Br$_\text{Ge}$ in pyrite-type GeN$_{2}$ (on 1 of 8 sublattice sites) was studied in rMS-RPBEl, where its total magnetic moment per cell equals 1 μB and its maximum local spin moment equals 0.253 μB.

ordered In$_{0.5}$Al$_{0.5}$S (space group C2) was studied in HSEsol, where its average electron effective mass equals 0.38 m_0.

Ga$_{3}$RhTi$_{2}$ (space group P6$_{3}$/mmc) was studied in BEEF-vdW, where its near-Fermi-level density of states (DOS, window half-width ≈ 0.4 eV) equals 0.619 states/eV per atom.

Hf4ZnAlN2 (space group P-6m2) was studied in PBEsol, where its C33 equals 257.6 GPa, its C44 equals 114.7 GPa, its Poisson's ratio ν$_{H}$ in the Hill approximation equals 0.229, its polycrystalline longitudinal sound velocity equals 5.166 km s⁻¹, its polycrystalline shear wave velocity equals 3.062 km s⁻¹ and its θ$_{D}$^el equals 406.5 K.

Within PBEsol, Au$_{3}$InPd (space group Cmcm) is found to have a near-Fermi-level density of states (DOS, window half-width ≈ 0.2 eV) of 0.323 states/eV per atom, a polycrystalline shear modulus in the Voigt-Reuss-Hill approximation of 34.10 GPa, a Young's modulus (Voigt–Reuss–Hill average) of 95.40 GPa, a Poisson's ratio ν$_{H}$ in the Hill approximation of 0.399, a polycrystalline longitudinal sound velocity of 3.577 km s⁻¹ and a polycrystalline shear wave velocity of 1.468 km s⁻¹.

Within HSE06, the (11-20) surface plane of O$_{6}$Pb$_{2}$RuTa (space group R-3) (5.6-Å-thick slab) is found to have a net spin moment of 0.10 μB/atom.

The (110) surface plane of AlMnRuTi (space group F-43m) (4.2-Å-thick slab) was studied in PBEsol+DMFT, where its maximum long-time d-shell magnetic moment in the paramagnetic phase equals 2.901 μB and its largest instantaneous d-shell moment m$_{inst}$ equals 3.199 μB.

The (100) surface of Ba2HfS2Se2 (space group I4/mmm) (7.4 Å film) was studied in HSE06, where its calculated band gap equals 1.67 eV.

Within HSEsol, 3R-gallium(II) selenide is found to have a calculated widest DOS gap near the Fermi level E$_{F}$ of 1.504 eV and a calculated E$_{LUMO}$ − E$_{HOMO}$ of 1.504 eV. Measurements on it find a band gap of 2.0 eV.

The (11-20) surface of Ti4SiC2S (space group P-6m2) (7.7 Å film) was studied in PBEsol, where its E$_{vac}$ − E$_{F}$ equals 3.54 eV.

Ge substituting for As (next to 4 Al) in GaAl3N2As2 (space group P3m1) (1 in 8) was studied in vdW-DF-cx, where its near-Fermi-level density of states (DOS, window half-width ≈ 0.4 eV) equals 0.142 states/eV per atom.

Within r2SCAN, GaO$_{2}$PS$_{2}$ (space group P1) is found to have a calculated widest DOS gap near the Fermi level E$_{F}$ of 3.520 eV and a calculated E$_{LUMO}$ − E$_{HOMO}$ of 3.520 eV.